DFT results

## SbVC2, atomically thin sheet, +2.4% in-plane biaxial strain
PBE results
remark: without LO-TO splitting
highest phonon wavenumber at q = 0 (without LO–TO splitting): 704 cm⁻¹

## orthorhombic Ag2CuSn (Pmm2)
PBE results
maximum distance from Cu to its first-shell neighbors: 3.015 Å

## Bi2Te3, sheet, +0.75% biaxial strain in its plane
LDA results
calculated smallest direct gap: 1.302 eV

## rock-salt rubidium bromide
r2SCAN results
mass per unit volume: 3.305 g/cc
mean NN distance: 3.463 Å
a: 6.927 Å
average nearest-neighbor distance at the 6-coordinate Rb site: 3.463 Å
lab value: density 3.35 g/cm³ (single crystal, 300 K), a = 6.868 Å (NaCl structure, x-ray diffraction)

## rock-salt ZnS (Fm-3m)
PBEsol results
mass per unit volume: 5.113 g/cc
mean NN distance: 2.510 Å
a: 5.021 Å
average nearest-neighbor distance at the 6-coordinate Zn site: 2.510 Å
lab value: ZnS (wurtzite, P63mc): density 4.0859 g/cm³ (298 K, X-ray diffraction)

## monoclinic ordered Sn0.5Ge0.5Si2N4 (Pm)
SevenNet-l3i5+D3(BJ) (machine-learned potential) results
bulk modulus B: 168 GPa

## RuNiCu (Fmm2), at 5 GPa
PET-OMAD-S (machine-learned potential) results
atomic volume: 11.8 A^3/atom

## monoclinic InGaNSb (Pm)
PET-OMAD-S (machine-learned potential) results
minimum optical phonon frequency ω_min at the Γ point (imaginary modes negative): 40.81 cm⁻¹

## Al3As2Sb (I-4m2), -2% biaxial strain in the (001) plane
r2SCAN results
atomic volume: 24.4 A^3/atom

## trigonal GeSi5 (P3m1), at a pressure of 1 GPa
GW (G₀W₀@PBE) results
calculated smallest direct gap: 1.928 eV

## orthorhombic strontium zirconate (SrZrO3) (Imma), under biaxial strain of -2.4% in the (001) plane, other dimensions fixed
PET-OMat-S+D3(BJ) (machine-learned potential) results
E_strain: 17.95 meV atom⁻¹
mean in-plane stress (negative in compression): -9.048 GPa

## orthorhombic ordered W0.75Mo0.25S1.5Se0.5 (Imm2), under biaxial strain of +2% in the (010) plane, other dimensions fixed
GFN1-xTB (tight binding) results
m_e*: 0.69 m_0

## rhombohedral ScBi2FeO6 (R3)
PBEsol results
remark: not the ground state
calculated VBM–CBM gap: 0.87 eV

## cubic nickel selenide (NiSe) (Fm-3m), (001)-plane biaxial strain: +1.5%
PBEsol results
atomic volume: 15.1 A^3/atom
lab value: unstrained NiSe (P63/mmc): volume 15.55 Å³/atom (diffraction)

## cubic strontium titanate, (001)-plane biaxial strain: -1%
LDA results
mass per unit volume: 5.367 g/cc
mean NN distance: 2.076 Å
minimum first-shell distance around O: 1.911 Å
maximum distance from O to its first-shell neighbors: 1.942 Å
strain along the (001) plane normal: 0.595 %
lab value: unstrained SrTiO3 (cubic perovskite, Pm-3m): density 5.116 g/cm³ (X-ray density)

## tetragonal ordered Ba0.5Sr0.5HfO3 (P4/mmm)
PBEsol results
formation enthalpy: -3.44 eV/atom

## niggliite (PtSn)
WC results
atomic volume: 20.1 A^3/atom
lab value: volume 19.91 Å³/atom (diffraction)

## Nb6Zn7 (R-3m), -1.5% biaxial strain in the (0001) plane
LDA results
strain along the (0001) plane normal: 1.105 %

## rhombohedral Ni4FeRu3 (R-3m), at a pressure of 2.5 GPa
RPBE results
atomic volume: 12.4 A^3/atom

## GaS, sheet
CHGNet 0.3.0 (machine-learned potential) results
remark: without LO-TO splitting
highest phonon wavenumber at q = 0 (without LO–TO splitting): 262 cm⁻¹

## tetragonal HfSi4C5 (I-4)
MACE-MPA-0 (machine-learned potential) results
remark: without LO-TO splitting
highest phonon wavenumber at q = 0 (without LO–TO splitting): 672 cm⁻¹

## monoclinic ordered Ge0.5Si0.5SSe (C2), ε_[001] = +0.5%, uniaxial
mBJ results
calculated smallest direct gap: 2.402 eV

## tetragonal ordered Hf0.25Zr0.5Ti0.25O2 (I-42m), under biaxial strain of -3% in the (110) plane, other dimensions fixed
MACE-MPA-0 (machine-learned potential) results
remark: without LO-TO splitting
highest phonon wavenumber at q = 0 (without LO–TO splitting): 745 cm⁻¹

## rhombohedral ordered Sc0.5Al0.5N (R-3m)
PET-OMat-S (machine-learned potential) results
remark: without LO-TO splitting
highest phonon wavenumber at q = 0 (without LO–TO splitting): 666 cm⁻¹

## SiGe5N8 (Pm), -0.75% biaxial strain in the (010) plane
r2SCAN results
remark: doubtful
harmonic mean of the directional hole effective masses: 1.669 m_0

## RhCo3 (Cmmm)
PBE results
density of states within about 0.2 eV of the Fermi energy: 1.315 states/eV per atom
average Fermi velocity: 2.834 10⁵ m/s
spin polarization near the Fermi level: -57.63 %
maximum local spin moment: 1.901 μB

## InGaBP3 (P3m1)
PBEsol results
atomic volume: 18.8 A^3/atom

## tetragonal chromium nitride (CrN) (I4/mmm), +2.25% [110]/[001] shear strain
PBE results
remark: doubtful
density of states within about 0.4 eV of the Fermi energy: 0.502 states/eV per atom

## AgPtCu (P3m1)
PBE results
formation enthalpy: -0.03 eV/atom

## trigonal GeSi3C3Sn (P3m1), ε_[11-20] = -1.6%, uniaxial
PBE+D3(BJ) results
atomic volume: 13.9 A^3/atom

## tetragonal iron (Fe) (I4/mmm), ε_[100] = -0.8%, uniaxial
r2SCAN results
atomic volume: 11.3 A^3/atom
lab value: unstrained Fe (Im-3m): volume 11.73 Å³/atom (diffraction)

## cubic TiSi3Ge4 (P-43m)
PBE results
remark: without LO-TO splitting
highest phonon wavenumber at q = 0 (without LO–TO splitting): 356 cm⁻¹